Computed values

According to r2SCAN, In2Ga3P4Sb in Cm (+1.2% uniaxial strain along [010]) has a hole conductivity effective mass (directional harmonic mean) of 0.169 m_0, a strain energy of 1.088 meV atom⁻¹ and a σ (uniaxial, tension positive) of 1.259 GPa. In experiments on unstrained ZnTe (P63mc), the volume is 27.59 Å³/atom (diffraction). According to PBEsol, hexagonal zinc telluride in #186 (ε_biax = -1.6% in the (10-10) plane) has an atomic volume of 27.4 Å³/atom. At the r2SCAN level, hafnium titanium nitride (HfTi4N5) in #139 shows an atomic volume of 10.0 Å³/atom. When GaS (P63/mmc) at ambient pressure is measured, the volume is 21.57 Å³/atom (diffraction). At the HSE06+D3 level, GaS in R-3m (at 2 GPa) shows an atomic volume of 20.6 Å³/atom. At the HSE06 level, CSe2 in P42/mnm (started as P41212) shows a theoretical energy band gap of 2.56 eV. At the TASK level, Cu3PSSe3 in Cm shows a hole conductivity effective mass (directional harmonic mean) of 0.346 m_0. In experiments on unstrained InNb3 (Pm-3n), the volume is 18.64 Å³/atom (diffraction). According to HSE06, beta-W-type InNb3 (ε_biax = -1% in the (001) plane) has an atomic volume of 18.3 Å³/atom. According to rVV10, PtReSe2Te2 in #164 has an E_form of 0.00 eV atom⁻¹. According to r2SCAN+D3(BJ), In2TeSe in P-6m2 has a minimum optical phonon frequency ω_min at the Γ point (imaginary modes negative) of 17.04 cm⁻¹. According to r2SCAN, CoV intermetallic in #221 has a net spin moment of 0.99 μB/atom. According to PBEsol, yttrium chromium aluminum oxide (YCr2AlO6) in #146 has an electron band mass of 2.25 m_0. As measured, C2N2S3 (Pnma) has a = 10.14, b = 12.82, c = 4.35 Å (diffraction, on the paper's own axes). According to HSE06+D3, C2N2S3 in #62 (P = 2 GPa) has a cell length a of 9.778 Å, a lattice parameter b of 12.35 Å, a unit cell dimension c of 4.050 Å, a calculated density of 2.012 g/cc, an average nearest-neighbour interatomic distance of 1.432 Å and a minimum distance from S to its nearest neighbors of 1.672 Å. At the LDA level, neptunium nickel germanide (NpNi2Ge2) in #123 (under uniaxial strain of +1.5% in the [001] direction) shows a largest local magnetic moment (spin contribution) of 3.401 μB. According to HSE06, Pd4Ag5 intermetallic in #71 (ε_biax = +3% in the (100) plane) has a theoretical energy band gap of 0.00 eV. According to r2SCAN, NbCu3Al intermetallic in #63 has a cell length a of 4.160 Å, a lattice parameter b of 15.54 Å, a unit cell dimension c of 4.158 Å, a calculated density of 7.672 g/cc, an average nearest-neighbour interatomic distance of 2.560 Å and a minimum distance from Nb to its nearest neighbors of 2.626 Å. At the r2SCAN level, CsO2Cl in #63 (ε_biax = -3% in the (100) plane) shows a theoretical energy band gap of 2.78 eV. According to PBEsol, Lu2Pt3PdGa2 in P3m1 has a density of states within about 0.2 eV of the Fermi energy of 0.526 states/eV per atom. According to PBEsol+SOC, GdTe2 in P4/nmm has a largest local magnetic moment (spin contribution) of 6.672 μB and a maximum absolute local orbital moment of 0.164 μB. According to rigid-ion Morse (force field), ZnSi2O5 in C2/c has an atomic volume of 10.1 Å³/atom. According to PBEsol, calcium vanadium nitride (Ca3VN3) in #63 (remark: doubtful) has a hole conductivity effective mass (directional harmonic mean) of 1.064 m_0. According to rMS-RPBEl, V5S4Se6 in #156 (-3.6% [1-100] uniaxial strain, lateral dimensions fixed) has a density of states within about 0.4 eV of the Fermi energy of 0.603 states/eV per atom. At the HSE06 level, La2SbSe in Fd-3m (+2.4% biaxial strain in the (001) plane) shows a theoretical energy band gap of 0.00 eV. According to r2SCAN, rubidium potassium scandium sulfide (RbKSc2S4) in #187 has an E_form of -2.02 eV atom⁻¹. At the r2SCAN level, indium gallium scandium nitride (In4GaScN6) in #143 shows a hole conductivity effective mass (directional harmonic mean) of 0.504 m_0.